{"formula": "SnGeS2", "sg": "R3m, rhombohedral", "xc": "DFT-r2SCAN", "remark": "without LO-TO splitting", "top zone-centre optical mode [cm⁻¹]": 347}
{"formula": "LaTlSe2", "sg": "R-3m, rhombohedral", "xc": "DFT-r2SCAN", "total (electronic + ionic) dielectric constant": 21.2}
{"formula": "SnGeI4", "sg": "P2/c", "xc": "HSE06+D3", "enthalpy of formation [eV atom⁻¹]": -0.42}
{"formula": "LaY6Ni", "sg": "P-3m1", "xc": "DFT-r2SCAN", "ρ [g/cm³]": 4.83, "energy relative to competing phases [meV atom⁻¹]": 63, "cohesive energy of the solid [eV atom⁻¹]": 4.20, "total DOS at the Fermi energy [per eV per atom]": 0.76}
{"formula": "Zn2TlSbTe4", "sg": "P-3m1, trigonal", "xc": "r2SCAN+rVV10", "total magnetic moment per atom [Bohr magnetons per atom]": 0.00}
{"formula": "lithium magnesium borate", "sg": "C2/c, monoclinic", "xc": "DFT-r2SCAN", "mean atomic volume [Å³ per atom]": 9.4}
{"formula": "Li2MoO3", "sg": "P-1", "xc": "r2SCAN+U", "mean atomic volume [Å³ per atom]": 9.5}
{"formula": "AlOBr", "sg": "Pmmn", "xc": "DFT-r2SCAN", "enthalpy of formation [eV atom⁻¹]": -2.35}
{"formula": "Be(N3)Cl", "sg": "Pnma", "xc": "r2SCAN+rVV10", "enthalpy of formation [eV atom⁻¹]": -0.43}
{"formula": "sodium azide", "sg": "P4/mbm, tetragonal", "xc": "DFT-r2SCAN", "total magnetic moment per atom [Bohr magnetons per atom]": 0.00}
{"formula": "Bi2SrPo4", "sg": "R-3m, rhombohedral", "xc": "r2SCAN with spin-orbit coupling", "energy gap at the r²SCAN level with spin–orbit interaction [eV]": 0.00}
{"formula": "sodium aluminum hexafluoride", "sg": "P-31c, trigonal", "xc": "DFT-r2SCAN", "electronic contribution to the dielectric constant": 1.76}
{"formula": "KBiTe", "sg": "P4/nmm", "xc": "r2SCAN+rVV10", "mean atomic volume [Å³ per atom]": 37.0}
{"formula": "KCsSe3", "sg": "Cmc21, orthorhombic", "xc": "r2SCAN+rVV10", "mean atomic volume [Å³ per atom]": 34.1}
{"formula": "CrAsS", "sg": "Pmn21, orthorhombic", "xc": "r2SCAN+rVV10", "ρ [g/cm³]": 4.97, "energy relative to competing phases [meV atom⁻¹]": 81, "cohesive energy of the solid [eV atom⁻¹]": 3.90}
{"formula": "Na2RbBP2", "sg": "I4/mmm, tetragonal", "xc": "r2SCAN+rVV10", "total magnetic moment per atom [Bohr magnetons per atom]": 0.00}
{"formula": "rubidium silicofluoride", "sg": "Fm-3m, cubic", "xc": "r2SCAN+rVV10", "total magnetic moment per atom [Bohr magnetons per atom]": 0.00}
{"formula": "Nb2OsH2", "sg": "I4/mmm", "xc": "DFT-r2SCAN", "mean atomic volume [Å³ per atom]": 10.7}
{"formula": "Pb2BaI6", "sg": "P-62m, hexagonal", "xc": "DFT-r2SCAN", "electronic contribution to the dielectric constant": 6.65}
{"formula": "BaN3Cl", "sg": "P21/m, monoclinic", "xc": "DFT-HSE06", "calculated Eg (direct) [eV]": 5.59, "ρ [g/cm³]": 3.62, "energy relative to competing phases [meV atom⁻¹]": 52}
{"formula": "V2CsSbO8", "sg": "P21/c, monoclinic", "xc": "DFT-r2SCAN", "ρ [g/cm³]": 4.08, "energy relative to competing phases [meV atom⁻¹]": 8, "cohesive energy of the solid [eV atom⁻¹]": 5.20}
{"formula": "SrHF3", "sg": "P4/nmm, tetragonal", "xc": "DFT-r2SCAN", "ρ [g/cm³]": 3.54, "energy relative to competing phases [meV atom⁻¹]": 13, "cohesive energy of the solid [eV atom⁻¹]": 4.58, "expt.": "SrHF3 (phase not stated): density = 3.999 g/cm³"}
{"formula": "PbYLi", "sg": "P-6m2, hexagonal", "xc": "DFT-r2SCAN", "ρ [g/cm³]": 6.99, "energy relative to competing phases [meV atom⁻¹]": 57, "cohesive energy of the solid [eV atom⁻¹]": 3.46, "total DOS at the Fermi energy [per eV per atom]": 0.30}
{"formula": "GaMo2Nb", "sg": "P42/mmc, tetragonal", "xc": "DFT-r2SCAN", "enthalpy of formation [eV atom⁻¹]": -0.22}
{"formula": "Cu2Sr", "sg": "I41/amd, tetragonal", "xc": "DFT-r2SCAN", "total magnetic moment per atom [Bohr magnetons per atom]": 0.00}
{"formula": "Na2TiWO6", "sg": "R3", "xc": "DFT-HSE06", "remark": "without LO-TO splitting", "top zone-centre optical mode [cm⁻¹]": 972}
{"formula": "Hf3AsSe3", "sg": "P63/m, hexagonal", "xc": "DFT-PBEsol", "total magnetic moment per atom [Bohr magnetons per atom]": 0.00}
{"formula": "RhTc2", "sg": "Cmcm, orthorhombic", "xc": "DFT-r2SCAN", "ρ [g/cm³]": 11.85, "energy relative to competing phases [meV atom⁻¹]": 28, "cohesive energy of the solid [eV atom⁻¹]": 6.15, "total DOS at the Fermi energy [per eV per atom]": 0.78}
{"formula": "dithallium sulfide", "sg": "P31m, trigonal", "xc": "r2SCAN+rVV10", "frequency of the lowest Γ-point optical mode [cm⁻¹]": 7, "maximum phonon frequency ω_max at Γ (with NAC) [cm⁻¹]": 227}
{"formula": "chalcopyrite magnesium silicon nitride", "sg": "I-42d, tetragonal", "xc": "DFT-r2SCAN", "hole effective mass in the heaviest direction [m₀]": 1.92, "VB1–VB2 splitting at the VBM [eV]": 0.66, "smallest splitting between the lowest and next conduction bands near the conduction band minimum [eV]": 0.85, "minimum VB1–VB2 splitting over states near the VBM [eV]": 0.19, "magnitude of the exchange splitting of the conduction band edge [eV]": 0.00, "energy separation between the VBM and the opposite-spin valence band edge [eV]": 0.00}
{"formula": "β-NaFeO2-type zinc germanium dinitride", "xc": "DFT-r2SCAN", "remark": "without LO-TO splitting", "top zone-centre optical mode [cm⁻¹]": 785, "expt.": "highest zone-centre phonon = 785.9 cm⁻¹ (single crystal, polarized micro-Raman)"}
{"formula": "δ-YH2", "sg": "Fm-3m", "xc": "DFT-r2SCAN", "ρ [g/cm³]": 4.29, "energy relative to competing phases [meV atom⁻¹]": -27, "cohesive energy of the solid [eV atom⁻¹]": 3.73, "total DOS at the Fermi energy [per eV per atom]": 0.22, "expt.": "density = 4.237 g/cm³"}